## ZrSn2Se6 (space group #163), at the lattice parameters of ZrSn2S6
DFT (LDA) results
mean density of states in a window of roughly ±0.4 eV centred on EF: 0.328 states/eV per atom

## Pt2Ni3 (space group I4/mmm), on the lattice of Pt2Ag3
DFT-PBEsol results
magnetic moment: 0.63 μB per atom

## PdNiSi (space group #129)
PET-OMat-S (machine-learned potential) results
elastic stiffness coefficient c44: 62.29 GPa
Hill-averaged Poisson ratio: 0.350
polycrystalline longitudinal sound velocity: 5.640 km s⁻¹
transverse sound velocity vt of the polycrystalline aggregate: 2.705 km s⁻¹
Debye characteristic temperature from elastic data: 386.7 K

## LaSn2NbO6 (space group #148)
LAK results
conduction-band effective mass: 0.96 mₑ

## CdSnO2 (space group Pmm2)
r2SCAN+D3(BJ) results
harmonic mean of the directional hole effective masses: 0.312 mₑ

## MnCuCo4Sn2 (space group #123), (001) in-plane biaxial strain of +1.5%, no out-of-plane cell relaxation
hybrid DFT (HSE06) results
remark: doubtful: it relaxed to a cell whose proportions differ from the given one's by over 8%
mean density of states in a window of roughly ±0.4 eV centred on EF: 0.308 states/eV per atom
spin polarisation in the vicinity of the Fermi level: -26.89 %
largest atomic spin magnetic moment: 4.096 Bohr magnetons
strain energy Es: 3.366 meV atom⁻¹
half-trace of the in-plane stress tensor (compression negative): 2.774 GPa

## Sc4RuNi (space group #97), under 4 GPa
DFT (r2SCAN) results
elastic stiffness coefficient c33: 190.0 GPa
elastic stiffness coefficient c44: 12.36 GPa
Hill-averaged Poisson ratio: 0.397
polycrystalline longitudinal sound velocity: 5.287 km s⁻¹
transverse sound velocity vt of the polycrystalline aggregate: 2.187 km s⁻¹
Debye characteristic temperature from elastic data: 278.0 K

## Cd6ZrO8 (space group #225), under 2 GPa
HSE12s results
calculated lowest direct bandgap: 1.902 eV

## YBiIn2O6 (space group #187)
DFT-PBEsol results
calculated band gap: 1.19 eV

## Se2S (space group P1), -1.2% biaxial strain in the (001) plane
HSE06+D3 results
calculated band gap: 2.39 eV

## h-WO3 (space group #191), (11-20) plane strained biaxially by +2%
PET-OMat-S (machine-learned potential) results
average volume per atom: 16.2 Å3/atom
measured: unstrained WO3 (P6/mmm): volume 14.99 Å³/atom (diffraction)

## KNa5As2 (space group Immm)
MACE-MPA-0 (machine-learned potential) results
average volume per atom: 31.5 Å3/atom

## Y4N3 (space group R-3m), at 8 GPa
DFT-PBEsol results
average volume per atom: 15.9 Å3/atom

## Ta2W3Sn (space group Cmmm)
BEEF-vdW results
average volume per atom: 17.5 Å3/atom

## B2 WMo (space group #221), (001) in-plane biaxial strain of +2%, no out-of-plane cell relaxation
optB88-vdW results
softest optical mode frequency at q = 0 (negative if unstable): 152.5 cm⁻¹

## Pb3SeTe2 (space group Cmmm)
DFT (r2SCAN) results
average volume per atom: 30.2 Å3/atom